{"compound": "tetragonal ZrO2", "system": "Sc atom occupying a Zr lattice site, 1 in 8", "method": "r²SCAN", "calculated widest DOS gap near the Fermi level EF [eV]": 4.380, "calculated energy separation between the highest filled and lowest empty states [eV]": 0.000, "expt.": "undoped ZrO2 (tetragonal, P42/nmc): band gap 5.8 eV"}
{"compound": "TlInS2-II", "system": "(11-20) slab, 7.7 Å film", "method": "GGA-PBE", "calculated direct band gap [eV]": 1.050, "expt.": "bulk TlInS2 (monoclinic layered, C2/c): smallest direct gap 2.28 eV (300 K, optical measurements)"}
{"compound": "L12 AlCo3", "method": "GGA-PBE", "mean density of states in a window of roughly ±0.4 eV centred on EF [states/eV per atom]": 1.459, "near-EF spin polarization [%]": -52.81, "maximum local spin moment [μB]": 1.158}
{"compound": "rock-salt SnAs", "space_group": "#225", "system": "(1 1 0) slab, 10.1 Å film", "method": "GGA-PBEsol", "WF [eV]": 4.6}
{"compound": "Cd3ZnS4", "space_group": "#25", "method": "PET-OMat-S+D3(BJ) (machine-learned potential)", "B0 [GPa]": 62}
{"compound": "Cd5STe4", "space_group": "#160", "system": "(11-20) slab, 9.0 Å film", "method": "GGA-PBEsol", "ionization potential (IP) [eV]": 5.4}
{"compound": "AgAuTe", "space_group": "#63", "system": "(1 0 0) slab, 6.6 Å film", "method": "PBEsol+D3(BJ)", "calculated energy band gap [eV]": 0.9}
{"compound": "MgZn2Se3", "space_group": "#44", "system": "(0 1 0) slab, 12.2 Å film", "method": "TPSS", "CBM depth below vacuum [eV]": 3.9}
{"compound": "2H-ZnS", "system": "(10-10) slab, 6.6 Å film", "method": "HSE06@PBE", "ionization potential (IP) [eV]": 6.8, "expt.": "ZnS (phase not stated): ionisation energy 7.5 eV"}
{"compound": "IrCoGeSi", "space_group": "#4", "system": "(0 0 1) slab, 9.6 Å film", "method": "GGA-PBEsol", "remark": "doubtful: it includes the strain energy of another functional's geometry", "surface energy σ [J/m^2]": 1.8}
{"compound": "rock-salt ScN", "system": "(0 0 1) slab, 4.5 Å film", "method": "GGA-PBE", "CBM depth below vacuum [eV]": 2.8}
{"compound": "Zn5S2Te3", "space_group": "Cm", "system": "neutral Zn vacancy (site 2 of 5), 30-atom cell", "method": "GGA-PBE", "maximum local spin moment [μB]": 0.000}